Computed values

C9 Mg1 Si9 (P3m1)
functional: PBEsol
tensile modulus: 397 GPa

MgZn5As4 (I41cd), temperature: 300
functional: Boltzmann equation in r²SCAN+rVV10
mean relative phonon linewidth at room temperature (dispersion-corrected r2SCAN): 10.7 %

K1 Mo1 O3 (Pm$\bar{3}$m)
functional: r²SCAN
ω$_{p}$,min over all directions: 5.11 eV
largest principal plasma frequency: 5.11 eV
plasma frequency ω$_{p}$ along a: 5.11 eV
plasma frequency for light polarized along b: 5.11 eV
plasma energy along the c direction: 5.11 eV
rms group velocity of electrons at the Fermi energy: 7.47 10⁵ m/s

Ag1 Cd1 Cl1 S1 (100) (P4/mmm)
functional: r²SCAN
surface energy per unit area: 0.69 J/m²

Al1 Ga1 P2 (P$\bar{4}$m2), carriers: electrons
functional: a thermal average over PBEsol's bands (fitted to HSE06's, with spin-orbit coupling)
conduction-band conductivity mass m*$_{σ}$ based on HSE06 band energies: 0.484 m0

PbMg2O4 (Imma)
functional: r²SCAN
ΔH$_{f}$: -2.09 eV per atom

H4 Mg1 Ni1 Sr1 (P2$_{1}$3)
functional: r²SCAN
cell volume per atom: 11.6 Å3/atom
measured: volume 11.71 Å³/atom (diffraction)

2H-MoS$_{2}$, carriers: electrons
functional: PBEsol, with HSE06's band energies
acoustic phonon contribution to electron resistivity (to the nearest 5%): 25 %
DOS effective mass m*$_{d}$ of electrons with HSE06 band energies: 2.35 m0

Hf3 N4 Zr1 (Pm$\bar{3}$m)
functional: r²SCAN
ΔH$_{f}$: -1.92 eV per atom

Ag2 Ba3 Dy2 O5 Te2 (Cmcm)
functional: r²SCAN+rVV10
cell volume per atom: 20.9 Å3/atom

Ge1 In2 Se1 (I$\bar{4}$2d)
functional: r²SCAN+rVV10
calculated E$_{g}$: 0.22 eV

half-Heusler HfRhSb (F-43m)
functional: r²SCAN
rigidity modulus: 71 GPa
tensile modulus: 184 GPa

Al1 Li1 Si1 Te4 (Pm)
functional: r²SCAN+rVV10
ΔH$_{f}$: -0.43 eV per atom

Cu3 O3 Pd1 (C2/c)
functional: r²SCAN+U
rigidity modulus: 22 GPa
tensile modulus: 61 GPa

P2 Sn2 Sr1 (R$\bar{3}$m)
functional: HSE06
cell volume per atom: 26.1 Å3/atom

F4 Li1 Rb3 (R$\bar{3}$c)
functional: r²SCAN+rVV10
K$_{0}$: 33 GPa

Ge3 Sn1 Te4 (R3m)
functional: r²SCAN+rVV10
K$_{0}$: 34 GPa
measured: Ge3 Sn1 Te4 (alloy, R3m): bulk modulus 34 GPa (resonant ultrasound spectroscopy at room temperature)

Al1 Ca1 Ga2 N3 O1 (P6$_{3}$mc)
functional: r²SCAN, from the elastic constants
polycrystalline longitudinal sound velocity: 8.14 km/s
polycrystalline transverse sound velocity: 4.70 km/s
Debye temperature θ$_{D}$ calculated from elastic constants: 681 K

S1 Se2 (P2/c)
functional: r²SCAN, without spin-orbit coupling, over all directions
electron effective mass: 0.52 m0

Cu2 Pd4 S1 (P4/mmm)
functional: r²SCAN
K$_{0}$: 158 GPa

NaHTe (P21/m)
functional: r²SCAN+rVV10
net spin moment: 0.00 μ_B/atom

Ba1 Se2 (C2/c)
functional: r²SCANh
net spin moment: 0.00 μ_B/atom

Ge1 In1 P1 Si1 (Cc)
functional: r²SCAN
optical dielectric constant: 13.39

CoPt (I41/amd), double counting: fixed, bands: r2scan, kelvin: 600
functional: r²SCAN+DMFT at 600 K with a fixed double counting, paramagnetic, with an assumed rate for phonons
dc resistivity ρ at T = 600 K (DMFT): 34 μΩ·cm